Simulation summary

## MgAg$_{6}$Bi (space group P$\bar{6}$m2, #187), $\mathrm{Bi_{Ag}}^{0}$ (site 2 of 2), periodic cell with 24 atoms
hybrid DFT (HSE06) results
density of states within about 0.4 eV of the Fermi level: 0.264 states/eV per atom

## CsI$_{4}$ (space group P2$_{1}$/c, #14), (001) facet, film thickness 15.3 Å
DFT (r2SCAN) results
surface energy: 0.08 J/m²

## InGa$_{4}$P$_{4}$As (space group Cm, #8), (010) facet, film thickness 7.9 Å
DFT-PBEsol results
computed smallest direct gap: 1.320 eV

## Ti$_{2}$TaNbC$_{3}$ (space group R3m, #160), (11$\bar{2}$0) facet, film thickness 7.7 Å
PET-OMat-S (machine-learned potential) results
surface energy: 2.92 J/m²

## NbCo$_{3}$, (0001)-oriented film, approximately 14 Å thick, with Cu on the outermost Co sites
vdW-DF2 results
density of states within about 0.2 eV of the Fermi level: 0.657 states/eV per atom
spin polarisation near the Fermi level: -1.44 %
largest spin moment on one atom: 0.518 μB

## NiSi (space group Pmmn)
DFT (r2SCAN) results
lattice constant c: 4.671 Å
lab value: c = 4.698 Å (powder XRD, on the paper's own axes)

## Sr$_{3}$RuC$_{4}$ (space group C2/m, #12)
hybrid DFT (HSE06) results
remark: doubtful: it includes the strain energy of another functional's geometry
energy of formation: -0.03 eV per atom

## hexagonal indium mononitride, $\mathrm{Mn_{In}}$, Mn doping level: 12.5%
DFT (LDA) results
net spin moment of the cell: 3.909 μB
largest spin moment on one atom: 3.369 μB

## CaZnSbH (space group R$\bar{3}$m, #166)
MACE-MPA-0 (machine-learned potential) results
energy of formation: -0.56 eV per atom

## D022 VPt$_{3}$
vdW-DF-C09 results
density of states within about 0.4 eV of the Fermi level: 0.930 states/eV per atom
spin polarisation near the Fermi level: 19.21 %
largest spin moment on one atom: 0.556 μB
lab value: VPt3 (phase not stated): ordered moment = 1 μB (for V, 1.7 K, atomically ordered)

## NiPtBi$_{2}$ (space group P$\bar{3}$m1, #164)
DFT-PBEsol results
bulk modulus: 113 GPa

## Sc3SiSe (space group P21/m), (100) surface, 14.9 Å film
r²SCAN+rVV10 results
remark: doubtful: it includes the strain energy of another functional's geometry
surface energy: 1.01 J/m²

## MgRh$_{2}$Bi$_{4}$ (space group R$\bar{3}$m, #166), $\mathrm{Ag_{Mg}}$, 1 out of 4
DFT-PBEsol results
substitution energy: 0.95 eV

## K4ZnBi2 (space group C2221)
r²SCANh results
computed widest gap near the Fermi level: 1.185 eV
computed gap between filled and empty levels: 1.185 eV

## double perovskite La$_{2}$NiTiO$_{6}$
DFT-PBEsol results
remark: doubtful
mean electron mass: 1.07 electron masses

## Mo4ReS8Se2 (space group #8), sheet, 2 layers
r²SCAN+D3(BJ) results
cleavage energy: 0.48 J/m²

## Ca$_{2}$ScBiO$_{6}$ (space group P2$_{1}$/c, #14), $\mathrm{As_{Bi}}$, 1 out of 4
hybrid DFT (HSE06) results
remark: doubtful: it includes the strain energy of another functional's geometry
substitution energy: -1.69 eV

## Cu$_{3}$BiS$_{4}$ (space group Pmn2$_{1}$, #31), (110) facet, film thickness 9.9 Å
DFT-PBEsol results
surface energy: 0.34 J/m²

## ZnTe (zinc telluride) (space group R$\bar{3}$m, #166), freestanding sheet, N = 2 layers
r²SCAN+D3(BJ) results
mean electron mass: 0.11 electron masses

## Hf$_{2}$ZrTaFe$_{8}$ (space group P3m1, #156)
DFT-PBEsol results
density of states within about 0.4 eV of the Fermi level: 1.113 states/eV per atom
spin polarisation near the Fermi level: -11.35 %
shear modulus (Hill average): 82.76 GPa
Young's modulus (Hill average): 215.8 GPa
elastic constant C11: 281.1 GPa
elastic constant C12: 124.6 GPa

## PtAg$_{2}$Cu$_{4}$ (space group R3m, #160)
hybrid DFT (HSE06) results
remark: doubtful: it includes the strain energy of another functional's geometry
energy of formation: 0.00 eV per atom

## FeSeS (space group P2$_{1}$/c, #14), (010) facet, film thickness 8.3 Å
DFT-PBEsol results
electron affinity: 4.59 eV

## MnGeO$_{3}$ (manganese metagermanate) (space group C2/c, #15), (001) facet, film thickness 10.3 Å
DFT-PBEsol results
remark: not the ground state; doubtful
work function: 4.54 eV

## Sn5BiSb4 (space group Fmmm), As substituting for Sn (next to 1 Bi and 5 Sb), 1 in 15
DFT (LDA) results
density of states within about 0.4 eV of the Fermi level: 0.506 states/eV per atom

## WRuGe$_{2}$ (space group Fm$\bar{3}$m, #225)
r²SCAN+D3(BJ)-ATM results
density of states within about 0.2 eV of the Fermi level: 1.115 states/eV per atom
mean Fermi velocity: 3.610 10⁵ m/s

## SnGe10Si (space group P3m1), neutral Si vacancy, 48-atom cell, from the pure elements
PET-OMat-S (machine-learned potential) results
remark: doubtful: a label or description may not fit the structure that was computed
defect formation energy: 2.15 eV

## Li$_{4}$Ba$_{2}$AsP$_{3}$ (space group Amm2, #38)
hybrid DFT (HSE06) results
energy of formation: -0.96 eV per atom

## Rh$_{2}$AsSb (space group P2$_{1}$/c, #14), (001) facet, film thickness 14.4 Å
DFT (r2SCAN) results
mean distance to the nearest neighbour: 2.471 Å
distance between the film's outermost nuclei: 14.04 Å
shortest distance between two atoms: 2.323 Å

## Sr2CuO3 (space group Immm), Pb substituting for Sr, 1 in 10
MACE-MPA-0 (machine-learned potential) results
substitution energy: 3.73 eV

## SrPdSb (space group I4$_{1}$md, #109)
hybrid DFT (HSE06) results
computed band gap: 0.00 eV

## Ca$_{5}$Ag$_{4}$Zn (space group P4/mmm, #123)
hybrid DFT (HSE06) results
remark: doubtful: it includes the strain energy of another functional's geometry
energy of formation: -0.24 eV per atom

## Sc$_{4}$GaAl$_{3}$N$_{8}$ (space group Cm, #8), $\mathrm{Ga_{i}}^{0}$, 32-atom supercell, referenced to the pure elements
rVV10 results
remark: doubtful: it includes the strain energy of another functional's geometry
defect formation energy: 6.27 eV